Computed values

Pd6AgAu3Sb2 (Cm) by r²SCAN (remark: doubtful: it relaxed to a cell whose proportions differ from the given one's by over 8%) → volume 16.9 A^3/atom
ordered Mg0.25Zn0.75O (P-4m2), +3% biaxial strain in the (001) plane by GGA-PBEsol → volume 11.9 A^3/atom
Cr3Si-type Mo3Al by GGA-PBEsol → volume 14.9 A^3/atom
Co3Si (P63/mmc), +2.4% uniaxial strain along [0001] by MS-B86bl → volume 10.3 A^3/atom
ordered AlAs0.4Sb0.6 (R-3m), -2% biaxial strain in the (11-20) plane by GGA-PBEsol → volume 20.6 A^3/atom
LaPtP (P-6m2) by HSE → volume 21.0 A^3/atom
Ba2Rh (P-3m1) by r²SCAN → volume 43.9 A^3/atom
ordered CaTe0.2Se0.8 (Immm), at 1 GPa by BLYP → volume 28.3 A^3/atom
Zn2SiO4 (I-42m), at 6 GPa by TM → volume 11.7 A^3/atom [lab value: Zn2SiO4 (R-3) at ambient pressure: volume 12.46 Å³/atom (diffraction)]
SnGeSi (C2/m), -2.4% biaxial strain in the (100) plane by PET-OMAD-S (machine-learned potential) → volume 24.5 A^3/atom
ordered Sr0.5Ca0.5LaPt4 (C2/m) by r²SCAN+SOC → volume 22.8 A^3/atom
ordered Mg0.25Zn0.25Hg0.5O (P-1) by SevenNet-0 (machine-learned potential) → volume 13.8 A^3/atom
Sr4Cd (Pm-3m) by GGA-PBEsol → volume 50.6 A^3/atom
RhAl5 (P4/mmm) by r²SCAN → volume 15.2 A^3/atom
MgYZn2In (I-4m2) by r²SCAN+SOC → volume 20.8 A^3/atom
MgSn2As2 (C2/m) by r²SCAN → volume 24.1 A^3/atom
Ti2CuAg3 (P-6m2), -0.75% biaxial strain in the (11-20) plane by TM → volume 15.6 A^3/atom
zircon-type HfSiO4 by r²SCAN+D3(BJ) → volume 10.7 A^3/atom [lab value: volume 10.73 Å³/atom (diffraction)]
ordered VW0.5Mo0.5 (Fm-3m), at 3 GPa by r²SCAN → volume 14.2 A^3/atom
NaRa2O6I (Fm-3m) by GGA-PBEsol → volume 15.1 A^3/atom
Au4Si (I-42m) by LDA → volume 17.2 A^3/atom
In2Al3P4As (Imm2) by r²SCAN+D3(BJ) → volume 22.6 A^3/atom
Cd3In2GaP3Se3 (Cm), at 3 GPa by r²SCAN → volume 24.9 A^3/atom
Nb5Ni (Cmmm), at 15 GPa by PET-MAD-S 1.6 (machine-learned potential) → volume 15.4 A^3/atom [lab value: Nb5Ni (Fd-3m) at ambient pressure: volume 16.44 Å³/atom (diffraction)]
HfSnO4 (Cmmm), +0.5% biaxial strain in the (001) plane by SevenNet-0 (machine-learned potential) → volume 12.7 A^3/atom
AuGaO2 (R-3m) by r²SCAN → volume 12.0 A^3/atom
HgIn4As4S (R3m) by r²SCAN → volume 28.1 A^3/atom
ordered RbMgP0.5As0.5 (P4mm) by PET-OMAD-S (machine-learned potential) → volume 27.1 A^3/atom
TiAg2Al (Fm-3m) by AM05 → volume 16.1 A^3/atom
TiWTaC3 (P3m1) by optB88-vdW → volume 10.7 A^3/atom
MnCd3Te4 (P-43m) by GGA-PBEsol (remark: not the ground state) → volume 33.0 A^3/atom
WFe3 (Pm-3m) by GGA-PBEsol → volume 11.4 A^3/atom